Computed values

[r2SCAN+U] CuCoO2 [No. 12]: atomic volume = 9.9 Å3/atom [lab value: CuCoO2 (R-3m): volume = 10.05 Å³/atom (diffraction)]
[r²SCAN] Ta7MoN8 [No. 189]: bulk modulus B = 329 GPa
[RPBE] Pd5RhTe4 [No. 1], (001) surface plane: RPBE adsorption energy of H = 0.00 eV
[r²SCAN] PbTiTeO6 [No. 149]: r2SCAN electronic dielectric constant = 4.68
[HSE06] InBO3 [No. 163]: computed band gap E_g = 4.56 eV [lab value: InBO3 (calcite type, R-3c): band gap = 5.3 eV (powder)]
[r2SCAN+rVV10] Sr12Ca4BiAs3Te10 [No. 6]: shear elastic modulus = 21 GPa, E-modulus = 52 GPa
[r²SCAN] AlV2O4 [No. 160]: bulk modulus B = 206 GPa
[a search for surface states (r2SCAN+rVV10)] MgHg2Te3 [Cc] (remark: may differ on a face or cut of like energy): computed band gap of the surface at the semilocal level = 0.66 eV
[r²SCAN] CuAl2SCl5 [Pmna]: total magnetic moment per atom = 0.00 μB per atom
[r²SCAN] In4Ga2SbAs5 [No. 25]: total magnetic moment per atom = 0.00 μB per atom
[HSE06] Mn3(AsO4)2 [No. 212]: total magnetic moment per atom = 0.00 μB per atom
[HSE06] orthorhombic CaTiO3 [No. 62]: computed band gap E_g = 3.92 eV [lab value: band gap = 3.62 eV (orthorhombic perovskite, powder, 300 K, UV-vis diffuse reflectance)]